Computed values

Ti2Te2P (R-3m) | r²SCAN+D3(BJ) | formation energy: -1.05 eV/atom
Cs2UBr6 (Fm-3m) | PBEsol+SOC | largest spin moment on one atom: 1.655 μB | largest orbital moment on one atom, in size: 3.262 μB
CsICl6 (R-3m), Va_I× center, relative to the pure elements, supercell of 32 atoms | PET-OMat-S (machine-learned potential) (remark: doubtful: the cell's symmetry or starting geometry may have kept it from a lower structure) | formation energy: 5.17 eV
Cs2HfBrI5 (I4mm), S_Br center, 1 of 4 replaced | r2SCAN | lattice constant a: 8.307 Å | lattice constant c: 11.50 Å | mean distance from the doped site to its nearest neighbour: 2.288 Å | change in volume per atom: -0.958 %
proustite (Ag3AsS3) | MACE-MPA-0 (machine-learned potential) | formation energy: -0.11 eV/atom [expt.: formation enthalpy -121.4 kJ/mol (powder, 298 K, EMF with solid electrolyte)]
Ce2Ni2Sn (Immm) | PBEsol+SOC | density of states within about 0.2 eV of the Fermi level: 2.295 states/eV per atom | largest spin moment on one atom: 0.241 μB | largest orbital moment on one atom, in size: 0.162 μB
MgY2AlN (P4/mmm), neutral Y-on-Al antisite, 30-atom cell, from the pure elements | MACE-MPA-0 (machine-learned potential) | formation energy: 2.70 eV
SnGe3SeTe3 (Cm) | LDA | theoretical widest gap near the Fermi level: 0.214 eV | theoretical gap between filled and empty levels: 0.214 eV
Fe6Ga (R-3m), (0001) facet, 11.4 Å thick film | r2SCAN | density of states within about 0.2 eV of the Fermi level: 0.519 states/eV per atom | spin polarisation near the Fermi level: -32.83 % | largest spin moment on one atom: 3.216 μB
ordered Sn0.5Ge0.4Si0.1 (Cm), Sb_Sn center (site 5 of 5), 10% Sb doping | HSE12s | density of states within about 0.4 eV of the Fermi level: 0.232 states/eV per atom
W3VS4Se4 (P3m1), Se_S× center (site 3 of 4), 36-atom simulation cell | rVV10 | density of states within about 0.4 eV of the Fermi level: 0.161 states/eV per atom | spin polarisation near the Fermi level: -30.11 % | net spin moment of the cell: 2.633 μB | largest spin moment on one atom: 0.800 μB
Fe6PdNi5 (Cmmm) | r2SCAN | density of states within about 0.4 eV of the Fermi level: 0.616 states/eV per atom | spin polarisation near the Fermi level: -56.82 % | largest spin moment on one atom: 3.044 μB
Nb3MoRu2 (Cmmm), (010) facet, 13.4 Å thick film | LDA | density of states within about 0.2 eV of the Fermi level: 0.814 states/eV per atom
ordered Sn0.375Si0.625 (P-4m2), Al_Sn center (site 2 of 2), 1 of 12 replaced | optB88-vdW (remark: doubtful: it includes the strain energy of another functional's geometry) | substitution energy: -0.26 eV
Sc3CAs (Cmcm), (100) facet, 5.3 Å thick film | r2SCAN | work function: 3.06 eV
CsCaSbBr6 (P312), (11-20) facet, 14.7 Å thick film | HISS | ionization potential: 7.28 eV